Simulation summary

1. Li1 Ni1 Sc1 Si1 (F$\bar{4}$3m, no. 216): rev-vdW-DF2 volume 13 Å³/atom
2. Ba2 Ni2 Pt1 (P$\bar{3}$m1, no. 164): PET-OMat-S (machine-learned potential) volume 31 Å³/atom
3. Ga1 Li1 Pt1 Zr1 (F$\bar{4}$3m, no. 216), +3% biaxial strain in the (001) plane: DFT-PBEsol volume 16 Å³/atom
4. Gd4 O4 S1 Se1 (C2/m, no. 12): MACE-MPA-0 (machine-learned potential) volume 18 Å³/atom
5. Mg1 O3 Zn2 (P3m1, no. 156), at 15 GPa: rigid-ion Morse (force field) volume 11 Å³/atom
6. Al1 P1 Si1 (P3m1, no. 156), -3% uniaxial strain along [0001]: DFT-PBEsol volume 20 Å³/atom
7. As1 Ce1 O1 Ru1 (P4/nmm, no. 129): DFT-PBEsol volume 16 Å³/atom
8. Cd2GeSe4 (I-42m), +1.6% biaxial strain in the (001) plane: DFT-r2SCAN volume 29 Å³/atom
9. Al1 Hf4 N4 (I4/m, no. 87): GAM volume 13 Å³/atom
10. Cu1 Pt1 Sr1 Zn1 (R3m, no. 160): DFT-HSE06 volume 22 Å³/atom
11. Ca1 O6 Ta2 (P4/mmm, no. 123): mBEEF volume 13 Å³/atom; vs measured: Ca1 O6 Ta2 (Pnma): volume 12.41 Å³/atom (diffraction)
12. Al1 O2 S1 Ti4 (P$\bar{6}$m2, no. 187): WC volume 12 Å³/atom